Computed values

| formula | symmetry | case | functional | computed E_gap [eV] | experimental value |
|---|---|---|---|---|---|
| GeH3BCl5PPb | P2_1/m | at p = 1 GPa | DFT-LDA | 0.79 | - |
| C14H14Cl2HgN2O | P-1 | - | HSE06+D3 | 2.99 | - |
| intermetallic ScTaNb | P3m1 | - | DFT (PBEsol) | 0.00 | - |
| AgGaO2 | Pna21 | - | B1WC | 1.57 | band gap 2.2 eV (powder) |
| Sc2NbSbO8 | Cmmm | on the lattice of Sc2BiSbO8 | DFT (PBEsol) | 1.21 | - |
| Ta2Co3Si (tantalum cobalt silicide) | P6_3/mmc | - | rMS-RPBEl | 0.00 | - |
| BaCaSnO4 | Cmc21 | - | GW (G0W0@HSE06) | 4.97 | - |
| Al6P3AsSb2 | P3m1 | - | hybrid DFT (HSE06) | 0.89 | - |
| Ge4SSe3 | Cmmm | - | SOGGA | 0.00 | GeS0.25Se0.75 (alloy, Pnma): band gap 1.27 eV (nanostructure, diffuse reflectance) |
| Ga5P2AsSb2 | I-4m2 | -3% biaxial (001) strain at constant perpendicular cell length | DFT (PBEsol) | 0.43 | - |
| intermetallic Mg5Ag3 | Cmmm | - | hybrid DFT (HSE06) | 0.00 | - |
| Ba2ScAuO6 | Fm-3m | - | hybrid DFT (HSE06) | 2.89 | - |
| Li2Al2Se3Te | Pm | constrained to the In2Al2Se3Te lattice | HSE06+D3(BJ) | 1.86 | - |
| Ag2PdO2 (silver palladium oxide) | Immm | biaxially strained by +1% in the (010) plane | DFT-LDA | 0.00 | - |
| C5H5NTe3 | P-1 | biaxially strained by +2.4% in the (001) plane | HISS | 0.93 | - |
| MoH3F3 | R3m | at p = 8 GPa | GW (G0W0@PBE) | 4.71 | - |
| SiO2 | P212121 | - | hybrid DFT (HSE06) | 7.53 | SiO2 (amorphous, fused silica): band gap 9.0 eV (298 K) |
| SrSc2S3O | Cmc21 | - | DD-RSH-CAM | 2.32 | - |
| zinc-blende CdS | F-43m | - | DFT (PBEsol) | 1.00 | band gap 2.4 eV (zincblende, 300 K, direct) |
| Mg2TaN3 | C2/m | - | DSH | 2.45 | - |
| intermetallic TaNbWMo | F-43m | ε_[001] = +2.25%, uniaxial | DFT (r2SCAN) | 0.00 | - |
| SnTiO4 (tin titanium oxide) | Cc | - | SCAN | 4.40 | - |
| InAl7As7P | Cm | biaxially strained by +1.5% in the (100) plane | hybrid DFT (HSE06) | 2.05 | - |
| SNF | P-42_1c | at p = 1 GPa | GW (G0W0@r2SCAN) | 5.82 | - |
| Cd5HgO6 | C2/m | - | WC | 0.00 | - |
| Li2BaCrO4 (lithium barium chromium oxide) | I-42m | constrained to the Li2SrCrO4 lattice | LC-ωPBE | 8.95 | - |
| rhodium metal (Rh) | Fm-3m | +2.4% [111] uniaxial strain, lateral dimensions fixed | WC | 0.00 | unstrained Rh (Fm-3m): band gap 0 eV (a metal, no gap) |
| Sr4As2ClBr | P-1 | - | hybrid DFT (HSE06) | 1.29 | - |
| dimorphite (tetraarsenic trisulfide) | Pnma | - | HSE06+D3 | 2.97 | - |
| intermetallic RuNiPtGa | F-43m | - | WC | 0.00 | - |
| intermetallic Nb7Pt | R-3m | - | WC | 0.00 | - |
| Cu2CdGeTe4 | I-42m | shear strain of +4.5% between the [110] and [001] directions | N12 | 0.00 | - |